DFT results

HfTiMoCu [No. 99]; PBEsol; Debye temperature derived from elastic moduli: 302.6 K
CuAl2Se3I [No. 8], at 4 GPa; HSE06; calculated E_g: 2.44 eV
Ta2W4Nb [No. 166]; HSE12s; mean density of states in a window of roughly ±0.2 eV centred on E_F: 0.585 states/eV per atom
rubidium hexachlorozirconate (Rb2ZrCl6) [No. 164]; PBEsol; calculated E_g: 3.52 eV
γ′-trinickel aluminide; LDA+SOC; mean density of states in a window of roughly ±0.2 eV centred on E_F: 1.048 states/eV per atom; highest spin magnetic moment among all atomic sites: 0.196 Bohr magnetons; maximum absolute site-resolved orbital moment m_orb: 0.013 Bohr magnetons; vs experimental value: ordered moment = 0.075 μB (cubic Cu3Au type (L1_2), for Ni, magnetisation)
Zn3S2Te [No. 119]; GLLB-SC; electron effective mass: 0.16 m0
BaAgSi6 [No. 123], on the lattice of BaAgGa6; PBEsol; average distance from each atom to its closest neighbor: 2.634 angstrom; average Si-site bond length (5 nearest neighbors): 2.580 angstrom
AgAl5 [No. 164]; PBEsol; min. optical phonon freq. at Γ (imag. as negative): 63.17 cm^-1; ρ_ph(300 K) in the ab plane: 5.751 uOhm cm; c-axis resistivity due to electron-phonon scattering at 300 K: 8.522 uOhm cm; EPC constant λ: 0.536; conduction-electron mean free path at 300 K: 12.75 nm
RbCdPO4 [No. 82]; optB88-vdW; electron effective mass: 0.51 m0
ScAlSi [No. 189]; PBEsol; C33: 151.2 GPa; C44: 77.93 GPa; Poisson's ratio (Voigt–Reuss–Hill average): 0.235; longitudinal wave speed c_L in a polycrystal: 7.560 km/s; polycrystalline shear wave velocity: 4.449 km/s; Debye temperature derived from elastic moduli: 573.4 K
CsLaTl2I6 [R3]; PBEsol; formation energy per atom: -1.32 eV per atom
Na2NiZnO4 [No. 10]; HISS; bulk modulus B_0: 138 GPa
KRbAg2ZrTe4 [No. 3]; HSE06; calculated density: 4.898 g cm⁻³; average distance from each atom to its closest neighbor: 3.004 angstrom; lattice parameter along the a axis: 6.559 angstrom; b-axis length: 6.543 angstrom; unit cell dimension c: 8.059 angstrom; angle β between the conventional lattice vectors a and c: 112.6 °
MgYIr2Ge2 [P-3m1]; PBEsol; atomic volume: 17.2 Å3/atom
Sc4AlN5 [Immm]; HISS; calculated minimum vertical band gap: 2.404 eV
Mo4CoP [No. 97]; PBEsol; mean density of states in a window of roughly ±0.2 eV centred on E_F: 0.925 states/eV per atom; G_H: 112.7 GPa; aggregate Young's modulus Y (VRH): 299.1 GPa; C11: 418.9 GPa; C12: 218.9 GPa; C13: 229.8 GPa